Calculated properties

HSE06 gives AgO4I [I-42m] (biaxially strained by -1% in the ordered crystal's own (001) plane) a calculated widest gap near the Fermi level of 1.906 eV and a calculated gap between filled and empty levels of 1.755 eV. Measurements on unstrained AgO4I (I41/a) find an optical gap of 1.69 eV (powder, direct, UV-vis diffuse reflectance). PBE0 predicts that a neutral Cu interstitial in wurtzite AlAs [P63mc] (supercell size: 36 atoms) has a calculated widest gap near the Fermi level of 1.162 eV, a calculated gap between filled and empty levels of 1.047 eV, a net spin moment of the cell of 1 μB and a largest spin moment on one atom of 0.160 μB. Experimentally, undoped AlAs (phase not stated) has a band gap of 2.24 eV (4 K). HSE06 predicts that a Ga substitutional on Ge in α-quartz GeO2 [P3121] (x_Ga = 11.1%) (remark: doubtful: the result may owe much to the strain of another method's geometry) has a calculated widest gap near the Fermi level of 3.742 eV, a calculated gap between filled and empty levels of 1.269 eV and a largest spin moment on one atom of 0.405 μB. In the lab, undoped GeO2 (hexagonal, quartz type, P3121) shows a band gap of 6.6 eV. HSE06@PBE predicts that CdMgTe2 [R3m] has a calculated widest gap near the Fermi level of 2.005 eV and a calculated gap between filled and empty levels of 2.005 eV. rev-vdW-DF2 predicts that CrWSe4 [P-6m2] has a calculated widest gap near the Fermi level of 0.320 eV and a calculated gap between filled and empty levels of 0.320 eV. r2SCAN gives a neutral Zn vacancy (site 3 of 4) in 8H-ZnS [P63mc] (48-atom cell) (remark: doubtful: the moment doesn't fit the electron count, so bands are partly filled on this k-mesh) a calculated widest gap near the Fermi level of 2.397 eV and a calculated gap between filled and empty levels of 0.000 eV. Experiment gives undoped ZnS (8H, P63mc) a band gap of 3.83 eV. HSE06@PBE gives In2GaAl2N5 [R3m] a calculated widest gap near the Fermi level of 1.846 eV and a calculated gap between filled and empty levels of 1.846 eV. PBE predicts that m-HfO2 has a calculated widest gap near the Fermi level of 3.917 eV and a calculated gap between filled and empty levels of 3.917 eV. In experiments on it, the band gap is 5.7 eV (monoclinic). HSE06 predicts that a neutral Al-on-Cu antisite in Cu2InAlO4 [P-3m1] (32-atom cell) has a calculated widest gap near the Fermi level of 1.279 eV and a calculated gap between filled and empty levels of 1.002 eV. PBEsol gives an Al substitutional on Zn (next to 4 Te) in Zn2STe [P3m1] (x_Al = 6.25%) a calculated widest gap near the Fermi level of 0.554 eV and a calculated gap between filled and empty levels of 0.000 eV. As measured, undoped ZnS0.5Te0.5 (alloy) has a band gap of 2.36 eV. PBE gives SiGe [P3m1] a calculated widest gap near the Fermi level of 0.354 eV and a calculated gap between filled and empty levels of 0.354 eV. As measured, Si0.5Ge0.5 (alloy, amorphous) has an optical gap of 1.43 eV (film, hydrogenated a-Si,Ge:H, about 50 at.% Ge, magnetron sputtered, Tauc plot). GFN1-xTB (tight binding) predicts that rutile TiO2 has a calculated widest gap near the Fermi level of 1.493 eV and a calculated gap between filled and empty levels of 1.493 eV. Measurements on it find a band gap of 3.0 eV (rutile). PBE0 gives a neutral Bi-on-Sb antisite defect in BiSbSe3 [R3m] (-0.5% biaxial strain in the (0001) plane, 35-atom supercell) a calculated widest gap near the Fermi level of 0.938 eV and a calculated gap between filled and empty levels of 0.938 eV. PBE predicts that Ag substituting for Mg in MgZn3O4 [P3m1] (1 in 4) has a calculated widest gap near the Fermi level of 0.765 eV and a calculated gap between filled and empty levels of 0.000 eV. As measured, Mg0.25Zn0.75O (alloy, wurtzite, P63mc) has a band gap of 3.8 eV (film, 300 K, optical absorption). HSE03 predicts that ZnSnMg6O8 [C2/m] has a calculated widest gap near the Fermi level of 2.604 eV and a calculated gap between filled and empty levels of 2.604 eV. PBE0@PBE gives calcite CaCO3 a calculated widest gap near the Fermi level of 8.090 eV and a calculated gap between filled and empty levels of 8.090 eV. HSE06@PBE predicts that orthorhombic SiS2 has a calculated widest gap near the Fermi level of 3.853 eV and a calculated gap between filled and empty levels of 3.853 eV. PBE predicts that an ultrathin sheet of GeS has a calculated widest gap near the Fermi level of 1.670 eV and a calculated gap between filled and empty levels of 1.670 eV. HSE06 gives a neutral S-site vacancy (site 2 of 2) in ZnCd3S3Se [Ima2] (supercell size: 32 atoms) a calculated widest gap near the Fermi level of 2.166 eV and a calculated gap between filled and empty levels of 2.166 eV. PBE gives a neutral native I interstitial in CsIO3 [R3m] (supercell size: 35 atoms) a calculated widest gap near the Fermi level of 1.544 eV and a calculated gap between filled and empty levels of 0.786 eV. Experiment gives undoped CsIO3 (R3m) a band gap of 4.2 eV (powder). r2SCAN gives a Se substitutional on N (site 6 of 8) in SnSi5N8 [Pm] (substitution level 1/16) a calculated widest gap near the Fermi level of 0.732 eV and a calculated gap between filled and empty levels of 0.445 eV. r2SCAN predicts that P substituting for O in calcite-type AlBO3 [R-3c] (4.17% P) has a calculated widest gap near the Fermi level of 2.128 eV and a calculated gap between filled and empty levels of 1.685 eV. r2SCAN predicts that a Cu substitutional on Ni in double perovskite MoNiSr2O6 [I4/m] (substitution level 1/4) has a calculated widest gap near the Fermi level of 0.314 eV and a calculated gap between filled and empty levels of 0.000 eV. When MoNiSr2O6 (I4/m) is measured, the band gap is 2.1 eV (nanostructure, optical absorption). r2SCAN predicts that a neutral In-site vacancy (site 2 of 4) in In7P5As2 [P1] (supercell size: 28 atoms) has a calculated widest gap near the Fermi level of 0.660 eV and a calculated gap between filled and empty levels of 0.000 eV.